First-principles data

DFT-HSE06 predicts that Si3Sb4 (Fd-3m) has a calculated bandgap of 0.00 eV.
DFT-r2SCAN gives rock salt calcia (+3% uniaxial strain along [110], other dimensions held) (remark: without LO-TO splitting) a highest-frequency Γ mode without LO–TO splitting of 295 cm⁻¹. In the lab, unstrained CaO (Fm-3m) shows a highest zone-centre phonon of 311 cm⁻¹.